Simulation summary

At the DFT-r2SCAN level, Li2MnOS (space group P4/mmm, no. 123) shows a largest atomic moment of 3.89 μB, a magnetisation of 0.00 T and a lead of parallel spins over the best other order of -126 meV per magnetic atom.
According to DFT-PBE, Fe2NiPt (space group I-4m2) has a largest atomic moment of 2.85 μB, a magnetisation of 1.53 T, a size of the spin polarisation at Fermi level of 63 % and a lead of parallel spins over the best other order of 25 meV per magnetic atom. When Fe2NiPt (L1_0, P4/mmm) is measured, the saturation magnetisation is 1.66 T (film on MgO, nominal 25 at.% Ni, SQUID magnetometry).
At the DFT-r2SCAN level, Mn2Ni2SiSb (space group I-42d) shows a largest atomic moment of 3.58 μB, a magnetisation of 0.92 T, a size of the spin polarisation at Fermi level of 39 % and a lead of parallel spins over the best other order of 187 meV per magnetic atom.
At the DFT-r2SCAN level, KNiMnS2 (space group P4/nmm) (remark: the magnetic order is undecided) shows a largest atomic moment of 3.61 μB, a magnetisation of 0.16 T, a size of the spin polarisation at Fermi level of 48 % and a lead of parallel spins over the best other order of -139 meV per magnetic atom.
At the DFT-r2SCAN level, AsCo2NSr (space group Cmcm, no. 63) shows a largest atomic moment of 1.43 μB, a magnetisation of 0.00 T, a size of the spin polarisation at Fermi level of 0.0 % and a lead of parallel spins over the best other order of -122 meV per magnetic atom.
At the DFT-r2SCAN level, LiMoO6Os (space group P-42_1m, no. 113) shows a largest atomic moment of 1.07 μB, a magnetisation of 0.00 T and a lead of parallel spins over the best other order of -161 meV per magnetic atom.
At the DFT-r2SCAN level, CsNp2O7 (space group P4/nmm, no. 129) (remark: the magnetic order is undecided) shows a largest atomic moment of 0.88 μB and a magnetisation of 0.06 T.
At the r2SCAN+rVV10 level, half-Heusler MnNiSb (space group F-43m) shows a largest atomic moment of 3.86 μB, a magnetisation of 0.93 T, a size of the spin polarisation at Fermi level of 58 % and a lead of parallel spins over the best other order of 169.8 meV per magnetic atom. Experimentally, it has an ordered moment of 3.85 μB (half-Heusler, for Mn, spin moment only, XMCD sum rules) and a saturation magnetisation of 0.892 T (Heusler).
According to DFT-PBE, Fe2BO4 (space group Fd-3m) has a largest atomic moment of 3.50 μB, a magnetisation of 0.00 T, a size of the spin polarisation at Fermi level of 0.0 % and a lead of parallel spins over the best other order of -14 meV per magnetic atom.
According to DFT-r2SCAN, Na2NiO4Ti (space group P2/m, no. 10) has a largest atomic moment of 1.62 μB, a magnetisation of 0.00 T and a lead of parallel spins over the best other order of -7 meV per magnetic atom.
At the DFT-r2SCAN level, Fe4Pt (space group R-3m, no. 166) shows a largest atomic moment of 3.05 μB, a magnetisation of 2.22 T, a size of the spin polarisation at Fermi level of 46 % and a lead of parallel spins over the best other order of 108 meV per magnetic atom.
According to DFT-PBEsol, CoNi5Sn4Ti4 (space group I-42m, no. 121) has a largest atomic moment of 1.10 μB, a magnetisation of 0.00 T, a size of the spin polarisation at Fermi level of 0.0 % and a lead of parallel spins over the best other order of -26 meV per magnetic atom.
At the DFT-PBE level, Heusler AlCo2Ta shows a largest atomic moment of 1.03 μB, a magnetisation of 0.44 T, a size of the spin polarisation at Fermi level of 99 % and a lead of parallel spins over the best other order of 59 meV per magnetic atom. As measured, AlCo2Ta (Fm-3m) has an ordered moment of 0.75 μB (for Co) and a saturation moment per atom of 0.375 μB (L2_1).
At the r2SCAN+rVV10 level, 3R-Fe2Ga2S5 shows a largest atomic moment of 3.35 μB and a magnetisation of 0.00 T.
According to DFT-PBE, Mn3Sn (space group P6_3/mmc, no. 194) has a largest atomic moment of 2.57 μB, a magnetisation of 0.00 T, a size of the spin polarisation at Fermi level of 0.0 % and a lead of parallel spins over the best other order of -54 meV per magnetic atom. In experiments on it, the ordered moment is 3 μB (hexagonal, AB-stacked breathing kagome, for Mn, neutron diffraction).
At the DFT-r2SCAN level, Mo3Si8V (space group P4/mmm, no. 123) shows a largest atomic moment of 0.15 μB, a magnetisation of 0.02 T, a size of the spin polarisation at Fermi level of 3 % and a lead of parallel spins over the best other order of 0.0 meV per magnetic atom.
At the DFT-r2SCAN level, FeLuMnO4 (space group P2_1/m, no. 11) shows a largest atomic moment of 3.87 μB, a magnetisation of 0.00 T and a lead of parallel spins over the best other order of -217 meV per magnetic atom.
At the r2SCAN+U level, cobaltic fluoride (CoF3) (space group Ccce, no. 68) shows a largest atomic moment of 3.10 μB, a magnetisation of 0.00 T and a lead of parallel spins over the best other order of -151 meV per magnetic atom. In experiments on CoF3 (R-3c), the ordered moment is 4.4 μB (for Co, 4.2 K).
At the DFT-PBE level, Ba6EuS7 (space group R-3) shows a largest atomic moment of 6.77 μB, a magnetisation of 0.18 T, a size of the spin polarisation at Fermi level of 79 % and a lead of parallel spins over the best other order of 1 meV per magnetic atom.
According to DFT-r2SCAN, F6KMoRb2 (space group Fm-3m, no. 225) (remark: the magnetic order is undecided) has a largest atomic moment of 1.70 μB, a magnetisation of 0.19 T and a lead of parallel spins over the best other order of 0.0 meV per magnetic atom.
According to r2SCAN+rVV10, HgMn2Te2 (space group I4/mmm) has a largest atomic moment of 4.18 μB, a magnetisation of 0.00 T and a lead of parallel spins over the best other order of -338 meV per magnetic atom.
At the DFT-r2SCAN level, MnSi2Th (space group Cmcm, no. 63) shows a largest atomic moment of 3.27 μB, a magnetisation of 0.00 T, a size of the spin polarisation at Fermi level of 0.0 % and a lead of parallel spins over the best other order of -13.6 meV per magnetic atom.
At the r2SCAN+rVV10 level, Br4CuFe (space group P-42c, no. 112) shows a largest atomic moment of 3.68 μB, a magnetisation of 0.00 T and a lead of parallel spins over the best other order of -5 meV per magnetic atom.
According to r2SCAN+rVV10, AlMn4Y3Zn (space group C2/m, no. 12) has a largest atomic moment of 3.87 μB, a magnetisation of 0.00 T, a size of the spin polarisation at Fermi level of 0.0 % and a lead of parallel spins over the best other order of -111 meV per magnetic atom.